hybrid DFT (HSE06) gives Gd₂MoO₆ (No. 15) a calculated minimum direct band gap of 3.46 eV. As measured, it has a band gap of 3.28 eV (powder, absorption edge from reflection spectrum).
hybrid DFT (HSE06) predicts that zincblende magnesium telluride has a calculated minimum direct band gap of 3.27 eV, a calculated Eg^SOC of 2.99 eV, a crystallographic density Dx of 3.73 g/cm3 and an energy above the convex hull of competing phases of -505 meV per atom. In experiments on it, the band gap is 3.4 eV (zincblende, direct, low temperature) and the band gap is 3.5 eV (quoted in the Experimental column of Table 1). In experiments on MgTe (hexagonal, P63mc), the density is 3.86 g/cm³.
hybrid DFT (HSE06) predicts that silver gallium telluride (No. 122) has a calculated minimum direct band gap of 1.25 eV. As measured, it has a band gap of 1.32 eV.
r2SCAN+rVV10 gives CuCd₂GaSe₄ (No. 121) a calculated minimum direct band gap of 0.54 eV.
hybrid DFT (HSE06) gives BaSr2(AsO4)2 (R-3m) a calculated minimum direct band gap of 6.20 eV, a calculated Eg^SOC of 6.13 eV, a crystallographic density Dx of 5.19 g/cm3 and an energy above the convex hull of competing phases of 11 meV per atom.
r2SCANh predicts that YSc₂N₃ (No. 164) has a calculated minimum direct band gap of 1.71 eV, a crystallographic density Dx of 4.93 g/cm3 and an energy above the convex hull of competing phases of 56 meV per atom.
hybrid DFT (HSE06) predicts that La₃Ag₃Sb₄ (No. 220) has a calculated minimum direct band gap of 0.90 eV and a calculated Eg^SOC of 0.68 eV.
hybrid DFT (HSE06) predicts that Ag2CdSiO4 (I-4) has a calculated minimum direct band gap of 2.23 eV and a calculated Eg^SOC of 1.24 eV.
hybrid DFT (HSE06) predicts that Zn₃SeS₂ (No. 9) has a calculated minimum direct band gap of 3.05 eV and a calculated Eg^SOC of 2.98 eV.
hybrid DFT (HSE06) gives monoclinic Cu₂SiS₃ (No. 9) a calculated minimum direct band gap of 2.52 eV, a crystallographic density Dx of 3.90 g/cm3 and an energy above the convex hull of competing phases of -28 meV per atom. When it is measured, the band gap is 2.56 eV (powder) and the density is 3.924 g/cm³ (monoclinic, from X-ray cell).
hybrid DFT (HSE06) predicts that In₃CrO₆ (No. 148) has a calculated minimum direct band gap of 3.05 eV and a calculated Eg^SOC of 2.99 eV.
hybrid DFT (HSE06) predicts that AlSb₂Te₂Br₄ (No. 2) has a calculated minimum direct band gap of 1.41 eV.
hybrid DFT (HSE06) gives Ba₂ZnS₃ (No. 62) a calculated minimum direct band gap of 2.91 eV and a calculated Eg^SOC of 2.88 eV. As measured, it has a band gap of 3.18 eV (powder, optical absorption spectrum).
hybrid DFT (HSE06) predicts that Bi₂MgO₄ (No. 12) has a calculated minimum direct band gap of 3.77 eV.
hybrid DFT (HSE06) gives Ruddlesden-Popper Ba₃Zr₂S₇ (No. 139) a calculated minimum direct band gap of 1.61 eV and a calculated Eg^SOC of 1.27 eV. In experiments on Ba3Zr2S7 (P42/mnm), the band gap is 1.28 eV (single crystal, 295 K, photoluminescence peak).
hybrid DFT (HSE06) gives PZT 50/50 (No. 107) a calculated minimum direct band gap of 3.87 eV.
hybrid DFT (HSE06) gives CaY2Te4 (P2/m) a calculated minimum direct band gap of 1.29 eV and a calculated Eg^SOC of 0.98 eV.
hybrid DFT (HSE06) predicts that Sr₂MgP₂ (No. 36) has a calculated minimum direct band gap of 2.21 eV, a calculated Eg^SOC of 1.97 eV, a crystallographic density Dx of 3.24 g/cm3 and an energy above the convex hull of competing phases of -29 meV per atom.
hybrid DFT (HSE06) gives Y₆Bi₁₇HfO₃₆ (No. 1) a calculated minimum direct band gap of 0.91 eV.
r2SCANh predicts that InGa3N4 (P-43m) has a calculated minimum direct band gap of 2.07 eV, a crystallographic density Dx of 6.44 g/cm3 and an energy above the convex hull of competing phases of 57 meV per atom. Measurements on InGa3N4 (alloy, P63mc) find a band gap of 2.55 eV (film, 105 nm, 295 K, optical transmission).
hybrid DFT (HSE06) predicts that wurtz-stannite Li₂CdGeO₄ has a calculated minimum direct band gap of 4.34 eV and a calculated Eg^SOC of 4.18 eV.
hybrid DFT (HSE06) gives ZnAlPS (No. 160) a calculated minimum direct band gap of 3.12 eV.
hybrid DFT (HSE06) gives Y₂CdS₄ thiospinel a calculated minimum direct band gap of 2.10 eV and a calculated Eg^SOC of 2.06 eV.
hybrid DFT (HSE06) predicts that Li4CrO5 (C2/c) has a calculated minimum direct band gap of 2.63 eV.